PBEsol predicts that Ni₄SnZr (F4̄3m) has a cell volume per atom of 13 Å3/atom.
PBE gives MoS₂ (Pm) a cell volume per atom of 20 Å3/atom. In experiments on MoS2 (R3m), the volume is 17.68 Å³/atom (diffraction).
r2SCAN+rVV10 predicts that FeOCl·2H2O (C2/c) has a cell volume per atom of 13 Å3/atom.
HSE06 predicts that O₆Pa₂Sr (P3̄m1) has a cell volume per atom of 14 Å3/atom.
r2SCAN+U gives Ni2O3 (C2/m) a cell volume per atom of 9 Å3/atom.
PBE gives CrCsF₆Mn (F4̄3m) a cell volume per atom of 16 Å3/atom.
r2SCAN predicts that Sc2GaAl (Fm-3m) has a cell volume per atom of 19 Å3/atom.
r2SCAN+D4 gives BiFTe (R3̄m) a cell volume per atom of 27 Å3/atom.